Computed values

Within optB88-vdW, Sr2NiTaO6 in Fm-3m (spin polarisation off) is found to have a volume of 12.2 Å³ per atom. Within MACE-MPA-0 (machine-learned potential), ZnGaAlS4 in I-4 ((001)-plane biaxial strain: +1.2%) is found to have a volume of 21.9 Å³ per atom. Within DFT (r2SCAN), SiO2 in C2/m is found to have a volume of 8.2 Å³ per atom. In experiments on SiO2 (P3121), the volume is 12.58 Å³/atom (diffraction). Cs2VF2I4 in I4/mmm was studied in BEEF-vdW, where its volume equals 42.9 Å³ per atom. Within DFT (PBEsol), SnPb2Si13 in P-42m is found to have a volume of 22.8 Å³ per atom. Within DFT (r2SCAN), TaIr2Al3 in P4/mmm is found to have a volume of 14.5 Å³ per atom. Within DFT (PBEsol), In2Ga3Al2P7 in R3m (+0.75% uniaxial strain along [1-100]) is found to have a volume of 21.7 Å³ per atom. Within vdW-DF3-opt2, B1 CdO is found to have a volume of 13.3 Å³ per atom. Measurements on it find a volume of 12.94 Å³/atom (diffraction). H2Cd2O3 in P-3m1 was studied in r²SCAN+D3(BJ), where its volume equals 10.9 Å³ per atom. 4H-Ag (-3% [0001] uniaxial strain) was studied in DFT (r2SCAN), where its volume equals 17.2 Å³ per atom. In the lab, unstrained Ag (P63/mmc) shows a volume of 18.04 Å³/atom (diffraction). Ni2CuSn in Pmmn was studied in DFT (LDA), where its volume equals 12.3 Å³ per atom. In experiments on Ni2CuSn (Fm-3m), the volume is 13.05 Å³/atom (diffraction). Within hybrid DFT (HSE06), LaPt2As in I-42d is found to have a volume of 24.6 Å³ per atom.